Simulation summary

[r2SCAN meta-GGA] NbRh4Al5 (P4/mmm), Ti substituting for Nb, 1 in 4: unit-cell edge length a = 2.957 Å, length of lattice vector c = 15.86 Å, average distance from the dopant site to its 12 nearest neighbors = 2.881 Å, per-atom volume change ΔV/V0 = -0.191 %
[GGA-PBEsol] orthorhombic InS (Pnnm): unit-cell edge length a = 4.365 Å, b lattice parameter = 10.70 Å, length of lattice vector c = 3.950 Å, mass per unit volume = 5.289 g/cm^3, average nearest-neighbor distance = 2.517 Å, mean interatomic distance between sulfur and its 3 nearest neighbouring atoms = 2.556 Å [experiment: a = 4.451, b = 10.65, c = 3.946 Å (orthorhombic, single crystal, 275 K, single-crystal X-ray diffraction, on the paper's own axes), density 5.18 g/cm³]
[r2SCAN meta-GGA] Ti2Mo3 (C2/m, No. 12): unit-cell edge length a = 12.85 Å, b lattice parameter = 4.453 Å, length of lattice vector c = 2.794 Å, mass per unit volume = 8.032 g/cm^3, average nearest-neighbor distance = 2.685 Å, conventional-cell β = 97.28 °
[r2SCAN meta-GGA] rocksalt SnSe (Fm-3m, No. 225), substitutional lithium impurity at the tin site, 1-in-16 replacement: unit-cell edge length a = 5.979 Å, average distance from the dopant site to its 6 nearest neighbors = 2.929 Å, per-atom volume change ΔV/V0 = -2.127 %
[r2SCAN meta-GGA] Nb3Al2C (P4_132, No. 213), substitutional zinc impurity at the aluminum site, 1-in-8 replacement: unit-cell edge length a = 7.089 Å, average distance from the dopant site to its 12 nearest neighbors = 2.873 Å, per-atom volume change ΔV/V0 = -0.254 %
[r2SCAN meta-GGA] Pb3S2Se (P4/mmm, No. 123): unit-cell edge length a = 4.282 Å, length of lattice vector c = 18.10 Å
[r2SCAN meta-GGA] Rb2ZnGe (Cmcm, No. 63): unit-cell edge length a = 10.96 Å, b lattice parameter = 7.901 Å, length of lattice vector c = 6.397 Å, mass per unit volume = 3.703 g/cm^3, average nearest-neighbor distance = 3.029 Å, minimum distance between any two atoms = 2.400 Å
[r²SCAN+rVV10] PbSnS2 (P3m1), In substituting for Pb, 1 in 9: unit-cell edge length a = 3.956 Å, length of lattice vector c = 7.783 Å, average distance from the dopant site to its 3 nearest neighbors = 2.710 Å, per-atom volume change ΔV/V0 = -1.634 %
[r²SCAN+D3(BJ)] HfTaSSe3 (P3m1, No. 156), substitutional fluorine impurity at the sulfur site, 1-in-4 replacement: unit-cell edge length a = 3.588 Å, length of lattice vector c = 12.28 Å, average distance from the dopant site to its 3 nearest neighbors = 2.500 Å, per-atom volume change ΔV/V0 = -0.086 %
[r2SCAN meta-GGA] RuCu5 (C2/m, No. 12): unit-cell edge length a = 8.557 Å, b lattice parameter = 2.502 Å, length of lattice vector c = 7.389 Å
[r2SCAN meta-GGA] PdCuAl2 (P4/mmm), Co substituting for Cu, 1 in 8: unit-cell edge length a = 4.221 Å, length of lattice vector c = 3.033 Å, average distance from the dopant site to its 8 nearest neighbors = 2.536 Å, per-atom volume change ΔV/V0 = -0.697 %
[r2SCAN meta-GGA] FePt3 (P4/mmm, No. 123), substitutional nickel impurity at the platinum site (site 2 of 2), 1-in-24 replacement: unit-cell edge length a = 3.896 Å, length of lattice vector c = 3.827 Å, average distance from the dopant site to its 12 nearest neighbors = 2.699 Å, per-atom volume change ΔV/V0 = -0.890 %
[r2SCAN meta-GGA] RbLiCrO4 (P31c), F substituting for O (5-fold site), 4.17% F: unit-cell edge length a = 5.383 Å, length of lattice vector c = 9.164 Å, average nearest-neighbor distance at the doped site = 1.822 Å, per-atom volume change ΔV/V0 = 0.415 %
[r2SCAN meta-GGA] Ti4Nb12GaB15 (Fmm2, No. 42): unit-cell edge length a = 6.614 Å, b lattice parameter = 12.69 Å, length of lattice vector c = 17.56 Å
[r2SCAN meta-GGA] La3MnGaSe7 (P63) (remark: not the ground state): unit-cell edge length a = 10.61 Å, length of lattice vector c = 6.459 Å [experiment: a = 10.589, c = 6.346 Å (293 K, diffraction)]
[r2SCAN meta-GGA] TiTaIr2 (P4/mmm, No. 123): unit-cell edge length a = 2.915 Å, length of lattice vector c = 7.214 Å, mass per unit volume = 16.62 g/cm^3, average nearest-neighbor distance = 2.686 Å, minimum distance between any two atoms = 2.631 Å
[HSE06 hybrid DFT] Rb2OsO4 (I-42m, No. 121): unit-cell edge length a = 6.596 Å, length of lattice vector c = 8.331 Å, mass per unit volume = 3.896 g/cm^3, average nearest-neighbor distance = 2.085 Å, minimum distance between any two atoms = 1.778 Å
[r2SCAN meta-GGA] SrAu2Ag2 (I4/mmm, No. 139), substitutional lithium impurity at the silver site, 1-in-10 replacement: unit-cell edge length a = 4.188 Å, length of lattice vector c = 12.88 Å, average distance from the dopant site to its 8 nearest neighbors = 2.858 Å, per-atom volume change ΔV/V0 = -0.322 %
[r²SCAN+D3(BJ)] InSiTe3 (P-31m, No. 162), substitutional bismuth impurity at the silicon site, 25% Bi-doped: unit-cell edge length a = 7.182 Å, length of lattice vector c = 7.229 Å, average distance from the dopant site to its 4 nearest neighbors = 2.894 Å, per-atom volume change ΔV/V0 = 3.291 %
[r2SCAN meta-GGA] MgTiIrRh (F-43m), Ag substituting for Rh, 1 in 8: unit-cell edge length a = 6.171 Å, average distance from the dopant site to its 8 nearest neighbors = 2.708 Å, per-atom volume change ΔV/V0 = 1.093 %
[r2SCAN meta-GGA] Y2AgSn (P4/mmm, No. 123): unit-cell edge length a = 5.036 Å, length of lattice vector c = 3.991 Å
[r2SCAN meta-GGA] TiMo5Al2 (P-4m2), Cd substituting for Al, 1 in 8: unit-cell edge length a = 4.990 Å, length of lattice vector c = 4.948 Å, average distance from the dopant site to its 12 nearest neighbors = 2.830 Å, per-atom volume change ΔV/V0 = 0.990 %
[r²SCAN+rVV10] Ge2As2Te5 (P-3m1, No. 164), substitutional lead impurity at the tellurium site (next to 3 As), 5% Pb-doped: unit-cell edge length a = 4.112 Å, length of lattice vector c = 16.74 Å, average distance from the dopant site to its 3 nearest neighbors = 2.911 Å, per-atom volume change ΔV/V0 = -0.848 %
[r2SCAN meta-GGA] VIr6Rh (P4/mmm, No. 123), substitutional manganese impurity at the iridium site (next to 8 Ir and 4 Rh), 1-in-24 replacement: unit-cell edge length a = 3.823 Å, length of lattice vector c = 7.628 Å, average distance from the dopant site to its 12 nearest neighbors = 2.719 Å, per-atom volume change ΔV/V0 = -0.089 %
[r2SCAN meta-GGA] Ba2PtZn3Ga4 (P-4m2), Ag substituting for Pt, 1 in 4: unit-cell edge length a = 4.507 Å, length of lattice vector c = 10.80 Å, average distance from the dopant site to its 4 nearest neighbors = 2.698 Å, per-atom volume change ΔV/V0 = 0.742 %
[r²SCAN+D3(BJ)] BiSbSeTe2 (Cm, No. 8): unit-cell edge length a = 22.11 Å, b lattice parameter = 4.247 Å, length of lattice vector c = 10.50 Å, mass per unit volume = 6.914 g/cm^3, average nearest-neighbor distance = 2.997 Å, conventional-cell β = 103.6 °
[r²SCAN+D3(BJ)] V2Se3 (C2/m, No. 12): unit-cell edge length a = 13.00 Å, b lattice parameter = 3.197 Å, length of lattice vector c = 11.35 Å
[r2SCAN meta-GGA] SnInO4 (I-4m2, No. 119): unit-cell edge length a = 4.064 Å, length of lattice vector c = 10.46 Å
[HSE06 hybrid DFT] K2Ag2GeS4 (Fddd, No. 70): unit-cell edge length a = 6.408 Å, b lattice parameter = 13.61 Å, length of lattice vector c = 21.25 Å, mass per unit volume = 3.546 g/cm^3, average nearest-neighbor distance = 2.500 Å, minimum distance between any two atoms = 2.229 Å
[r2SCAN meta-GGA] Cd3Hg3S2Te4 (Pm, No. 6): unit-cell edge length a = 7.772 Å, b lattice parameter = 4.490 Å, length of lattice vector c = 11.01 Å
[r2SCAN meta-GGA] VB3 (C2/m, No. 12), substitutional carbon impurity at the boron site (4-fold site), 1-in-18 replacement: unit-cell edge length a = 7.535 Å, b lattice parameter = 2.930 Å, length of lattice vector c = 5.896 Å, average distance from the dopant site to its 4 nearest neighbors = 1.751 Å, per-atom volume change ΔV/V0 = -0.681 %
[r2SCAN meta-GGA] Y5ZrSb6 (C2/m, No. 12): unit-cell edge length a = 7.519 Å, b lattice parameter = 13.01 Å, length of lattice vector c = 7.512 Å